Simulation summary

Tl$_2$BiP$_2$S$_7$ in #15 by vdW-DF2 -> calculated band-gap energy 1.9 eV
defect chalcopyrite HgIn$_2$Te$_4$, r2SCAN+rVV10 optimized structure by LC-ωPBE -> calculated band-gap energy 5.5 eV [observed: band gap = 0.86 eV]
tenorite (CuO) by HSE06+D3 -> calculated band-gap energy 2.8 eV
orthorhombic PdSe2 in Pbca, on the r2SCAN structure by QSGW -> calculated band-gap energy 1.1 eV [observed: band gap = 0.4 eV (thermal gap)]